Calculated properties

With PBEsol, we obtain for monoclinic Cd2Ti2SnO8 (No. 12) (remark: doubtful) a directionally averaged hole effective mass (harmonic mean) of 1.392 m_0.
Calculations on triclinic C27H20OSe2 (No. 2) with HSE06+D3 yield an effective mass of electrons of 3.76 m_0.
With MS-PBEl, we obtain for tetragonal Ag6GeSO8 (No. 141) a volume per atom of 14 A^3/atom. As measured, it has a volume of 14.42 Å³/atom (diffraction).
With PBEsol+DMFT, we obtain for tetragonal FeCo2Ge (No. 123) (+0.8% equibiaxial strain in (001)) a highest long-lived on-site d-electron moment in the paramagnetic (PM) phase of 2.467 Bohr magnetons and a largest instantaneous d-shell moment m_inst of 2.686 Bohr magnetons.
Calculations on orthorhombic MgZn4S4Te (No. 44) with PBEsol yield a directionally averaged hole effective mass (harmonic mean) of 0.514 m_0.
With LDA, we obtain for monoclinic Te2O2SeS (No. 6) (under biaxial strain of +2% in the (001) plane, other dimensions fixed) a directionally averaged hole effective mass (harmonic mean) of 0.894 m_0.
Calculations on tetragonal CoNiAgAl3 (No. 99) with r2SCAN yield a crystal density of 6.471 g/cm3 and a mean nearest-neighbour distance of 2.514 Å.
With r2SCAN, we obtain for orthorhombic RuAs4 (No. 20) a theoretical E_gap of 0.4 eV.
Calculations on Cd3Sn2S2Te3 (R3m) with PBEsol yield a theoretical E_gap of 0.0 eV.
With rev-vdW-DF2, we obtain for ZrMo2O8 (P-3m1) (+1% uniaxial strain along [1-100]) an effective mass of electrons of 0.85 m_0.
With r2SCAN, we obtain for trigonal Ga4Al4N5As3 (No. 156) a density of states within about 0.4 eV of the Fermi energy of 0.162 states/eV per atom.
With PBEsol, we obtain for Sc4GeTe3 (Cmmm) (Immm order with 42% unlike pairs) a volume per atom of 24 A^3/atom.
Calculations on cubic FeIn4 (No. 229) (120° magnetic spiral) with rVV10 (remark: doubtful) yield a total energy with respect to the ferromagnetically initialised state of 153.9 meV per Fe atom.
Calculations on orthorhombic Cu2PbS2Te (No. 44) (pressure: 1.5 GPa) with vdW-DF3-opt2 yield a theoretical E_gap of 0.0 eV.
Calculations on tetragonal WMn2In (No. 123) with PBEsol yield a formation enthalpy of 0.1 eV per atom.
Calculations on tetragonal CeLi2In (No. 123) with HSE06 yield a density of states within about 0.2 eV of the Fermi energy of 0.431 states/eV per atom and a ⟨vF⟩ of 6.138 10⁵ m/s.
With PBEsol, we obtain for CoIr3Ga4 (Im-3m) a density of states within about 0.2 eV of the Fermi energy of 0.406 states/eV per atom, a DOS spin polarization near EF of 33.70 % and a highest spin moment of any atom of 0.579 Bohr magnetons.
Calculations on NaYCo4O8 (F-43m) with r2SCAN yield a formation enthalpy of -1.8 eV per atom.
Calculations on tetragonal W3Ag2Ni (No. 123) (at the lattice parameters of W3Ir2Ni) with HSE03 yield an incompressibility of 300 GPa.
With PET-OMat-S (machine-learned potential), we obtain for cubic TiIrCuIn (No. 216) a volume per atom of 16 A^3/atom.
Calculations on monoclinic TiNbS4 (No. 12) with PBEsol yield a volume per atom of 21 A^3/atom.
With r2SCAN, we obtain for hexagonal WPt3 (No. 194) a crystal density of 20.83 g/cm3, a mean nearest-neighbour distance of 2.703 Å, a lattice parameter a of 5.532 Å, a cell length c of 4.627 Å and an average nearest-neighbor distance at the 12-coordinate Pt site of 2.793 Å.
With PBEsol, we obtain for MgCd5O6 (P31m) a formation enthalpy of -1.3 eV per atom.
Calculations on HfZrB (P2/m) with r2SCAN yield a formation enthalpy of -0.5 eV per atom.